Calculations on Al3AsInSb3 in #38 with r2SCAN yield a mean atomic volume of 29.1 Å³ per atom.
With HSE06, we obtain for Cu3RbSeTe in #156 a mean atomic volume of 31.3 Å³ per atom.
With MS-B86bl, we obtain for Ga2Ir in #71 a mean atomic volume of 16.9 Å³ per atom. In the lab, Ga2Ir (Cmcm) shows a volume of 15.32 Å³/atom (diffraction).
With HSE06, we obtain for GaO2Pd in #166 a mean atomic volume of 11.3 Å³ per atom.
Calculations on AsHgSbSn in #24 with r2SCAN (remark: doubtful: two programs disagree under PBEsol) yield a mean atomic volume of 31.7 Å³ per atom.
Calculations on BaO6Ta2 in #162 with r2SCAN yield a mean atomic volume of 15.7 Å³ per atom.
Calculations on CrSi2-type Ge2Ta with r2SCAN+SOC yield a mean atomic volume of 16.0 Å³ per atom. As measured, Ge2Ta (P6222) has a volume of 15.79 Å³/atom (diffraction).
Calculations on PbSeSnTe in #25 with PBEsol yield a mean atomic volume of 30.6 Å³ per atom.
With HSE12s, we obtain for Ru2TaV in #123 a mean atomic volume of 14.5 Å³ per atom.
Calculations on Au2RhZn3 in #123 with HISS yield a mean atomic volume of 14.9 Å³ per atom.
Calculations on S4Te2Zr3 in #164 (-1% (0001) biaxial strain) with rVV10 yield a mean atomic volume of 25.4 Å³ per atom.
Calculations on FeNbPdPt in #119 with PBEsol yield a mean atomic volume of 14.4 Å³ per atom.